Formula & Symmetry & System & Functional & Remark & Result & measured \\
\hline
ordered W0.5Mo0.5S2 & - & two-dimensional crystal, in-plane εxx = εyy = +1% & GFN1-xTB (tight binding) & without LO-TO splitting & top zone-centre optical mode 427 1/cm & - \\
Ga2AlN3 & #186 & - & PBEsol & - & volume 11 Å³ per atom & - \\
FeVO4-II & - & sheared by +2.25% between the [001] and [010] axes & r2SCAN & not the ground state & maximum spin magnetic moment on a single atom 4.128 μB; E_strain 1.291 meV per atom; shearing stress 1.558 GPa & unstrained FeVO4 (P-1): ordered moment 4.51 μB (for Fe, the largest of three sites, along the ellipse's major axis, at 2 K, by neutron diffraction) \\
K2BiSbS4 & #12 & - & PET-OMat-S (machine-learned potential) & - & bulk modulus 39 GPa & - \\